Simulation summary

CuGa2VN4 in Pmn21
functional: r²SCAN
cell volume per atom: 11 Å^3/atom

BeB10CAs2 in Cm
functional: r²SCAN+rVV10
cell volume per atom: 9 Å^3/atom

SnIrS4 in Pm
functional: r²SCAN+rVV10
cell volume per atom: 19 Å^3/atom

ZrSi2N4 in R-3m
functional: r²SCAN
cell volume per atom: 11 Å^3/atom

HfZr3W2Re6 in Cm
functional: r²SCAN
cell volume per atom: 18 Å^3/atom

ZnGaSe2 in Pm
functional: r²SCAN+rVV10
cell volume per atom: 24 Å^3/atom

CoGaSn2Sb3 in Cm
functional: r²SCAN+rVV10
cell volume per atom: 24 Å^3/atom

Li2Sc3P3S in R3m
functional: r²SCAN
cell volume per atom: 18 Å^3/atom

MnZr3N5 in C2/m
functional: r²SCAN
cell volume per atom: 13 Å^3/atom

Sc2SiAs in Cmcm, no spin
functional: r²SCAN
cell volume per atom: 19 Å^3/atom

Co2CrGa in Fm-3m
functional: r²SCAN
cell volume per atom: 11 Å^3/atom
measured: volume = 12.23 Å³/atom (diffraction)

PtAgC in P-3m1
functional: r²SCAN
cell volume per atom: 13 Å^3/atom

ZnCrF4 in Cmmm
functional: r²SCAN+U
cell volume per atom: 12 Å^3/atom

Mg5VO6 in R-3m
functional: r²SCAN
cell volume per atom: 9 Å^3/atom

ZrTa2O7 in Pnna
functional: r²SCAN+rVV10
cell volume per atom: 12 Å^3/atom

Pt2CuBe in Fm-3m
functional: PBEsol
cell volume per atom: 12 Å^3/atom

MnScF6 in C2/c
functional: r²SCAN+U
cell volume per atom: 14 Å^3/atom

NiRh4Bi5 in C2/c
functional: r²SCAN+rVV10
cell volume per atom: 21 Å^3/atom

MgTi3O4 in R3
functional: r²SCAN+U
cell volume per atom: 11 Å^3/atom

CsSi (cesium monosilicide) in P-43n
functional: r²SCAN
cell volume per atom: 39 Å^3/atom
measured: volume = 38.53 Å³/atom (293 K, diffraction)

KLaVWO6 in R-3
functional: HSE06
cell volume per atom: 12 Å^3/atom

Sr3Ca5Mn8O24 in Pmc21
functional: r²SCAN
cell volume per atom: 10 Å^3/atom

AgAsO3 in C2/c
functional: r²SCAN
cell volume per atom: 14 Å^3/atom
measured: AgAsO3 (Pca21): volume = 13.57 Å³/atom (diffraction)

Hf2Te5 in R-3m
functional: r²SCAN+rVV10
cell volume per atom: 32 Å^3/atom

Tm5OsTe4 in I4/m
functional: r²SCAN+rVV10
cell volume per atom: 28 Å^3/atom

CuTi4N3 in P63/mmc
functional: r²SCAN
cell volume per atom: 11 Å^3/atom

SrTeF6 in Fdd2
functional: r²SCAN
cell volume per atom: 17 Å^3/atom

Na4PbO4 (sodium orthoplumbate) in Cmcm
functional: r²SCAN
cell volume per atom: 16 Å^3/atom

YBiCo2Se5 in Pm
functional: r²SCAN+rVV10
cell volume per atom: 24 Å^3/atom

MnAl2 in C2/c, no spin
functional: r²SCAN
cell volume per atom: 13 Å^3/atom

MgNiFeSnSe4 in Pc
functional: r²SCAN+rVV10
cell volume per atom: 22 Å^3/atom

Mn2BeC in R-3m
functional: r²SCAN
cell volume per atom: 10 Å^3/atom